Simulation summary

1. Co3 Ir3 Rh3 Ta2 V1 in P-1, no. 2: SevenNet-l3i5 (machine-learned potential) formation enthalpy -0.44 eV/atom
2. Ge4 Mo2 Si2 W1 in Fmm2, no. 42, germanium-site carbon (CGe) (next to 4 Ge, 2 Mo, 1 Si and 3 W), 8.33% C: DFT (PBEsol) DOS within ~0.4 eV of EF 0.267 states/eV per atom
3. Fe2 Sn3 V1 in Cmmm, no. 65: DFT (PBEsol) volume 18.0 Å^3/atom
4. orthorhombic AgGaS2: hybrid DFT (HSE06) calculated Eg 2.37 eV [lab value: AgGaS2 (Pna21): band gap = 2.7 eV (nanostructure, 295 K, optical absorption)]
5. F6 Li1 Os1 in R-3, no. 148: WC magnetization M 0.38 μB/atom
6. Au1 Ba1 Sn1 (11-20) in P-6m2, no. 187, 9.8 Å film: DFT (PBEsol) vacuum work function 3.48 eV
7. Ge2 Ti1 V2 in P4/mbm, no. 127: DFT (PBEsol) formation enthalpy -0.45 eV/atom
8. Co3 Fe1 Mn1 Ni2 Pt1 in P2/m, no. 10: AM05 magnetization M 1.58 μB/atom
9. InGaAl2B2As6 in Pm: PET-OMat-S (machine-learned potential) polycrystalline longitudinal sound velocity 5.282 km s⁻¹, transverse elastic wave velocity in the polycrystal 3.072 km s⁻¹, θD from the mean sound velocity 368.2 K
10. Al1 Y2 Zn2 (100) in P4/mbm, no. 127, 6.9 Å film: r²SCAN+rVV10 vacuum work function 2.98 eV
11. ordered InP0.25Sb0.75 (11-20) in R3m, no. 160, 11.2 Å film: SG4 (remark: doubtful: it includes the strain energy of another functional's geometry) γ_surf 0.39 J/m²
12. P4 Pd2 Sr1 (100) in I4/mmm, no. 139, 10.3 Å film: DFT (PBEsol) (remark: doubtful) vacuum work function 4.53 eV
13. La5Ga4Al in P4/mmm, (101) surface, 3.6 Å film: hybrid DFT (HSE06) (remark: doubtful: it includes the strain energy of another functional's geometry) γ_surf 1.09 J/m²
14. Nb1 Pd1 Ta1 in P4/nmm, no. 129, neutral niobium on the tantalum site (NbTa), 24-atom cell: r²SCAN+SOC DOS within ~0.4 eV of EF 0.743 states/eV per atom
15. CaLa2SbN in P4/mmm: DFT (r2SCAN) DOS within ~0.4 eV of EF 0.641 states/eV per atom
16. Ga2 Ge1 Mg1 N4 in I-42m, no. 121: hybrid DFT (HSE06) calculated Eg 3.43 eV
17. Ir3 V1 Y2 in R-3m, no. 166: r²SCAN-L DOS within ~0.4 eV of EF 0.591 states/eV per atom
18. Ca1 Cl6 Sb1 Tl1 (11-20) in P312, no. 149, 7.0 Å film: DFT (r2SCAN) VBM depth below vacuum 7.10 eV
19. Al1 Au6 La2 (11-20) in P-3m1, no. 164, 6.3 Å film: DFT (r2SCAN) DOS within ~0.2 eV of EF 0.462 states/eV per atom
20. LaTlSeTe in R3m, S substituting for Te, 7.69% S: hybrid DFT (HSE06) a-axis lattice constant 4.519 Å, lattice constant c 23.76 Å, average of the 6 shortest interatomic distances from the doping site 3.221 Å, relative variation of the volume per atom -0.890 %
21. In1 Mg2 Pt1 Sr1 (100) in I4mm, no. 107, 8.7 Å film: SOGGA DOS within ~0.2 eV of EF 0.618 states/eV per atom
22. C3 Mo2 Ti2 in R-3m, no. 166, carbon-site nitrogen (NC) (next to 6 Ti), 1 in 12: hybrid DFT (HSE06) (remark: doubtful: it includes the strain energy of another functional's geometry) substitution energy -2.21 eV
23. orthorhombic BiVO4 (010), 17.8 Å film: DFT (PBEsol) electron affinity 4.94 eV
24. As3 In7 Sb4 in Cm, no. 8, neutral indium vacancy (VIn) (site 4 of 7), 42-atom cell: DFT (r2SCAN) (remark: doubtful: the moment doesn't fit the electron count, so bands are partly filled on this k-mesh) total spin magnetic moment of the cell 0.690 μ_B, highest spin moment of any atom 0.098 μ_B